{"formula": "Ga1 O6 Sm3", "sg": "Cmc21", "xc": "r2SCAN+rVV10", "formation energy from the elements [eV atom⁻¹]": -3.43}
{"formula": "Ga2 Ge1 Mg1 N4", "sg": "I-42m", "xc": "r2SCAN+rVV10", "calculated VBM–CBM gap [eV]": 2.58}
{"formula": "B1 Co5 Si2", "sg": "I4/mcm", "case": "dilute Cu dopant", "xc": "r2SCAN", "solution enthalpy ΔH_sol of copper [eV]": 0.48, "E_sol(Cu) at the solubility limit [eV]": 0.48, "Cu solute misfit volume ΔV [Å^3]": 0.6, "change in heat of solution ΔH_sol on going from the elemental reference to saturation [eV]": 0.00}
{"formula": "Cr1 Ga1 V6", "sg": "I4/mmm", "xc": "r2SCAN", "shear modulus [GPa]": 74, "modulus of elasticity [GPa]": 198}
{"formula": "Cd3ZnSe4", "sg": "P-43m", "xc": "G0W0@r2SCAN (with r2SCAN's spin-orbit coupling added)", "calculated min. direct gap (G0W0, incl. SOC) [eV]": 1.76, "calculated difference between the direct and fundamental band gaps (G0W0+SOC) [eV]": 0.00}
{"formula": "Mo2 Ni1 P1 (001)", "sg": "P21/m", "case": "non-spin-polarized", "xc": "r2SCAN", "work function Φ [eV]": 3.70}
{"formula": "BaNb15N20", "sg": "Cm", "xc": "r2SCAN", "bulk modulus [GPa]": 146}
{"formula": "Ni4 O8 Sr1", "sg": "R-3m", "xc": "r2SCAN", "formation energy from the elements [eV atom⁻¹]": -1.38}
{"formula": "InAlTe3", "sg": "Cc", "xc": "r2SCAN+rVV10", "calculated lowest direct bandgap [eV]": 1.51}
{"formula": "Ni1 Sc4 Te1", "sg": "Pnma", "xc": "RPBE", "E_ads(H) from RPBE [eV]": -1.00, "E_ads(S) from RPBE [eV]": -3.65, "RPBE adsorption energy of H relative to that of S [eV]": 2.65}
{"formula": "Ho3Er3MnBi2", "sg": "P-62m", "xc": "r2SCAN", "remark": "4f moments left out", "net magnetic moment μ [Bohr magnetons per atom]": 0.12}
{"formula": "Ga2 S1 Zr4", "sg": "Pbam", "xc": "r2SCAN", "average volume per atom [A^3/atom]": 20.8}
{"formula": "B1 Co1", "sg": "Pnma", "xc": "HSE06", "calculated lowest direct bandgap [eV]": 0.11}
{"formula": "Ca7Ag16ZnSe16", "sg": "C2", "xc": "r2SCANh", "density [g/cm3]": 6.02, "formation energy ΔE_cp relative to the most competing phases [meV atom⁻¹]": 33}
{"formula": "Mg8GaSb7F40", "sg": "P1", "xc": "r2SCAN", "formation energy from the elements [eV atom⁻¹]": -3.04}
{"formula": "O6 V2 Zr1", "sg": "Cm", "xc": "r2SCAN+U", "shear modulus [GPa]": 75, "modulus of elasticity [GPa]": 196}
{"formula": "Sc4Ni3Ru", "sg": "P4/mmm", "xc": "r2SCAN", "density [g/cm3]": 6.01, "formation energy ΔE_cp relative to the most competing phases [meV atom⁻¹]": 6, "cohesive energy per atom [eV atom⁻¹]": 5.07, "density of states at the Fermi level [per eV per atom]": 0.60}
{"formula": "monoclinic PdSe2 (100)", "xc": "r2SCAN", "specific surface energy [J m-2]": 0.58}
{"formula": "La11LuGa20O48", "sg": "F222", "case": "(001) surface", "xc": "r2SCAN", "specific surface energy [J m-2]": 1.32}
{"formula": "In1 O2 Sc3", "sg": "Pmmn", "xc": "r2SCAN", "formation energy from the elements [eV atom⁻¹]": -2.30}
{"formula": "K1 Li1 O5 Sm1 Ta1", "sg": "P4/nmm", "xc": "r2SCAN", "remark": "4f moments left out", "net magnetic moment μ [Bohr magnetons per atom]": 0.00}
{"formula": "Hf1 Rh2 Zr1", "sg": "Cmcm", "xc": "r2SCAN, at 300 K with vibrations", "vibrationally corrected r²SCAN volume at 300 K [A^3/atom]": 17.95}
{"formula": "LaCuGe2", "sg": "Cmcm", "xc": "r2SCAN", "net magnetic moment μ [Bohr magnetons per atom]": 0.00}
{"formula": "layered Li2MnO3", "sg": "C2/m", "expt.": "band gap = 2.17 eV (powder, diffuse reflectance)", "xc": "r2SCAN", "calculated VBM–CBM gap [eV]": 2.76}